DFT results

Task: estimate the HSE result for a (11-20)-oriented Zn4SSe3 surface [P3m1, no. 156] (film thickness 5.9 Å).
Answer: ⟨dNN⟩ 2.365 Å, vertical distance between the film's topmost and bottommost nuclei 4.316 Å and minimum nearest-neighbour distance 2.257 Å

Q: What does r²SCAN give for neutral Sn on the Ti site (SnTi) in a sheet of SnTiO3 (30-atom supercell)?
A: The EA is 3.29 eV.

Task: estimate the HSE12 result for a (001)-oriented K2TlVSe4 surface [I-42m, no. 121] (film thickness 7.6 Å).
Answer: ionization energy 6.16 eV

Q: What does MS-PBEl give for a neutral vacancy on the Mg sublattice (VMg) in MgAg2TeSe4 [Imma, no. 74] (32-atom supercell)?
A: The N(E) within ~0.4 eV of EF is 0.324 states/eV per atom.

Q: What does BLYP give for neutral interstitial Li (Li_i) in Ba3InSe4Cl [I4/mcm, no. 140] (36-atom supercell) (remark: doubtful)?
A: The net spin magnetic moment per cell is 0.000 μB and the largest atomic spin magnetic moment is 0.000 μB.

Q: What does optPBE-vdW give for a (0001)-oriented MnAu3 surface [P6_3/mmc, no. 194] (film thickness 4.7 Å) (remark: not the ground state; doubtful: it includes the strain energy of another functional's geometry)?
A: The surface formation energy is 0.75 J m⁻².

Task: estimate the r²SCAN result for a Li substitutional on Hg (LiHg) (next to 2 Se and 2 Te) in Cd2Hg4Se3Te3 [Cm, no. 8] (1/12 substitution).
Answer: cell length a 7.738 Å, cell length b 13.45 Å, lattice constant c 7.762 Å, mean dopant-site bond length (CN = 4) 2.637 Å and atomic volume change ΔΩ/Ω0 -1.580 %

Q: What does r²SCAN give for TlCuPSe3 [P2_1/c, no. 14]?
A: The cell length a is 7.570 Å, the cell length b is 9.332 Å and the lattice constant c is 11.43 Å.
In experiments on it, a = 7.504, b = 9.308, c = 11.35 Å (X-ray diffraction, on the paper's own axes).

Task: estimate the HSE result for Sc4AlN3 [P6_3/mmc, no. 194].
Answer: N(E) within ~0.4 eV of EF 0.181 states/eV per atom, shear modulus (VRH average) 114.0 GPa, E_VRH 272.2 GPa, second-order elastic constant C11 316.8 GPa, second-order elastic constant C12 85.21 GPa and second-order elastic constant C13 58.40 GPa

Q: What does SevenNet-l3i5 (machine-learned potential) give for a (10-10)-oriented LaRhSn surface [P-62m, no. 189] (film thickness 12.8 Å)?
A: The surface formation energy is 0.71 J m⁻².

Task: estimate the HSE result for a Zr substitutional on Ba (ZrBa) in Ba2CuO3 [Immm, no. 71] (1/10 substitution).
Answer: substitution energy -2.72 eV

Q: What does r²SCAN give for a (110)-oriented Ba3Ag2Zn4 surface [C2/m, no. 12] (film thickness 8.6 Å)?
A: The N(E) within ~0.2 eV of EF is 0.644 states/eV per atom.